Task: estimate the HSE result for Mn3PtNi4 (space group C2/m).
Answer: calculated band gap 0.00 eV

Q: What does GGA-PBEsol give for Ni3GeSi (space group P-6m2)?
A: The calculated band gap is 0.00 eV.

Q: What does r²SCAN give for CoPdCuSn(11-20) surface (space group P3m1) (7.8 Å film)?
A: The calculated band gap is 0.00 eV.

Q: What does HSE give for AcBr2I(0 0 1) surface (space group Cmcm) (9.5 Å film)?
A: The calculated band gap is 4.31 eV.

Q: What does HSE give for ScAgZn2(1 1 0) surface (space group Fm-3m) (13.5 Å film)?
A: The calculated band gap is 0.00 eV.

Q: What does HSE give for the (010) surface of MgCdSSe (space group Cm) (6.3 Å film)?
A: The calculated band gap is 3.27 eV.

Q: What does HSE give for Zr3Ni4Si2(10-10) surface (space group P-62m) (5.4 Å film)?
A: The calculated band gap is 0.00 eV.

Q: What does DFT-LDA give for Ag3Al7 (space group C2/m)?
A: The calculated band gap is 0.00 eV.

Task: estimate the HISS result for a (100) slab of MgLaIrGe2 (about 12 Å thick, with Sc for the outermost La).
Answer: calculated band gap 0.00 eV

Q: What does HISS+SOC give for Ti2RuAl3(10-10) surface (space group P6_3/mmc) (8.8 Å film)?
A: The calculated band gap is 0.00 eV.

Task: estimate the HSE result for AgAlO2 (space group I-42d).
Answer: calculated band gap 2.32 eV
As measured, AgAlO2 (Pna21) has a band gap of 2.83 eV.

Q: What does PBEsol+DMFT give for Co3Cu4 (space group R3)?
A: The calculated band gap is 0.00 eV.

Task: estimate the GGA-PBEsol result for CuAlGe(1 1 0) surface (space group F-43m) (6.1 Å film).
Answer: calculated band gap 0.00 eV

Task: estimate the GGA-PBEsol result for MnCoO4 (space group Imma).
Answer: calculated band gap 0.00 eV

Q: What does HSE give for the (001) surface of Co2Ni (space group I41/amd) (10.3 Å film)?
A: The calculated band gap is 0.00 eV.

Q: What does HSE give for the (100) surface of Rb2CuAuCl6 (space group I4/mmm) (3.5 Å film)?
A: The calculated band gap is 1.76 eV.

Q: What does HSE give for NaLi3NpO5 (space group Cm)?
A: The calculated band gap is 3.87 eV.

Task: estimate the MN12-SX result for K2TlPO4 (space group I-42m).
Answer: calculated band gap 4.55 eV

Task: estimate the GW (G0W0 from PBEsol) result for body-centered cubic Au.
Answer: calculated band gap 0.00 eV
In the lab, Au (Fm-3m) shows a band gap of 0 eV (a metal, no gap).

Task: estimate the HISS result for Ce3YRh4P4 (space group C2).
Answer: calculated band gap 0.00 eV

Q: What does GGA-PBEsol give for NbW5CN5 (space group Pm)?
A: The calculated band gap is 0.00 eV.

Task: estimate the HSE result for Ti2Co2Cu(1 0 1) surface (space group P4/mbm) (10.5 Å film).
Answer: calculated band gap 0.00 eV

Q: What does GGA-PBEsol give for a (100) slab of FePt2Ni (about 9 Å thick, with Ru for the outermost Fe)?
A: The calculated band gap is 0.00 eV.

Task: estimate the DFT-LDA result for Ca2V2O7 (space group C2/m).
Answer: calculated band gap 3.14 eV
In experiments on Ca2V2O7 (P-1), the band gap is 2.67 eV (powder, UV-visible absorption edge).